DFT results

[DFT-HSE06] Mg2B3 (C2/m, no. 12): theoretical band gap = 0.00 eV
[GW (G0W0@r²SCAN)] aluminium monoselenide (AlSe) (Pnnm, no. 58): theoretical direct band gap = 2.801 eV, median of the energy distribution of optical transitions = 6.044 eV
[DFT-r2SCAN] NbCo3NiAg (R3m, no. 160), under 6 GPa pressure: volume change = -2.908 %
[DFT-r2SCAN] Ga5Al3N8 (R3m, no. 160): E_f = -1.04 eV atom⁻¹
[rev-vdW-DF2] LaClAt2 (R3m, no. 160), under biaxial strain of +1% in the (0001) plane: hole effective mass (harmonic mean over directions) = 0.479 m_0, E(ε) − E(0) = 1.691 meV atom⁻¹, mean in-plane stress (negative in compression) = 0.731 GPa
[HISS] TiSiGe (Amm2, no. 38): average DOS within approximately ±0.2 eV of the Fermi level = 0.156 states/eV per atom
[GFN1-xTB (tight binding)] NbWSe5 (P21/m), +1.6% biaxial strain in the (100) plane: theoretical band gap = 0.00 eV
[DFT-r2SCAN] Sc2InGaN4 (Ima2, no. 46): theoretical direct band gap = 2.358 eV
[DFT-HSE06] Li3N (P6/mmm): mass per unit volume = 1.343 g cm⁻³, average nearest-neighbor distance = 1.999 Å, length of lattice vector a = 3.597 Å, length of lattice vector c = 3.845 Å, minimum distance from Li to any other atom = 1.922 Å; vs experiment: density 1.2954 g/cm³ (hexagonal), a = 3.648, c = 3.875 Å (α)
[MS-B86bl] Sc4AsSb2Bi (P2/m, no. 10): theoretical band gap = 0.00 eV
[DFT-r2SCAN] Ga5AlSb3As3 (P3m1, no. 156): mass per unit volume = 5.149 g cm⁻³, average nearest-neighbor distance = 2.525 Å, length of lattice vector a = 4.187 Å, length of lattice vector c = 20.51 Å, Sb-site bond length averaged over the 4 nearest neighbours = 2.618 Å
[r²SCAN+D3(BJ)] Ta2WSnS8 (Cm, no. 8), under 4 GPa pressure: d_max from Ta to its first coordination shell = 2.478 Å, volume change = -7.064 %
[SCAN] SrMg3PbN4 (P-1, no. 2), P1 ordering, 27% unlike pairs (remark: doubtful): hole effective mass (harmonic mean over directions) = 0.704 m_0
[DFT-r2SCAN] Nb5Ir4Pd (P4/mmm): length of lattice vector a = 2.853 Å, length of lattice vector c = 19.59 Å, mass per unit volume = 13.96 g cm⁻³, average nearest-neighbor distance = 2.792 Å
[DFT-r2SCAN] WRu2Ni3Al4 (P4mm, no. 99): mass per unit volume = 8.758 g cm⁻³, average nearest-neighbor distance = 2.521 Å, length of lattice vector a = 2.932 Å, length of lattice vector c = 14.78 Å, W-site bond length averaged over the 14 nearest neighbours = 2.799 Å
[DFT-PBEsol] VMo2S4 (C2/m, no. 12): cell volume per atom = 15.3 Å3/atom; vs experiment: volume 16.03 Å³/atom (diffraction)
[DFT-PBEsol] SrCaAu2Ga2 (P-3m1, no. 164), uniaxially strained by -3% along [0001] (remark: doubtful: the k-mesh, or the interpolation on it, may be too coarse): average DOS within approximately ±0.2 eV of the Fermi level = 0.533 states/eV per atom
[BEEF-vdW] In9GaPb2 (P4/mmm, no. 123), under biaxial strain of +1.5% in the (010) plane: theoretical band gap = 0.00 eV
[DFT-PBEsol] Ta8Co2AlGa (P422, no. 89): average DOS within approximately ±0.4 eV of the Fermi level = 0.818 states/eV per atom
[DFT-HSE06] NaBa2O6I (Fm-3m, no. 225): theoretical band gap = 4.56 eV
[DFT-r2SCAN] Hf7AlC2N2 (Pmm2, no. 25): average DOS within approximately ±0.4 eV of the Fermi level = 0.445 states/eV per atom
[r²SCAN+rVV10] V4SeTe7 (P3m1, no. 156), using the Mo4SeTe7 cell parameters: average nearest-neighbor distance = 2.662 Å, V-site bond length averaged over the 6 nearest neighbours = 2.671 Å
[MS1] WP (I41md): cell volume per atom = 14.4 Å3/atom; vs experiment: WP (Pnma): volume 14.39 Å³/atom (diffraction)
[DSH] C4H5N3O5 (P-1), +0.75% biaxial strain in the (001) plane: theoretical direct band gap = 5.630 eV